DFT results

Compound & Symmetry & System & Theory & Remark & Result & observed \\
\hline
rock-salt yttrium monosulfide & - & - & PBEsol & - & density of states within about 0.2 eV of the Fermi level 0.443 states/eV per atom; mean Fermi velocity 8.944 10⁵ m/s; shear modulus (Hill average) 47.40 GPa; Young's modulus (Hill average) 123.5 GPa; elastic constant C11 256.3 GPa; elastic constant C12 27.75 GPa & shear modulus 48.9 GPa (from the elastic constants, on a single crystal), Young's modulus 125.5 GPa (single crystal, isotropic average of ultrasonic single-crystal elastic constants), C11 250 GPa, C12 20 GPa \\
HfSiC2 & R3m & +2.4% biaxial strain in the (0001) plane, other dimensions held & PBE & doubtful & mean electron effective mass 0.68 electron masses & - \\
TiMoAl$_2$ & I4/mmm & - & PET-OMat-S (machine-learned potential) & - & lowest optical phonon at the zone centre (negative if imaginary) 200.2 cm⁻¹ & - \\
6H-SiC & P63mc & -1.5% uniaxial strain along [0001] & r2SCAN & - & volume 10.2 Å³ per atom & unstrained SiC (6-layer polytype, P63mc): volume 10.36 Å³/atom (diffraction) \\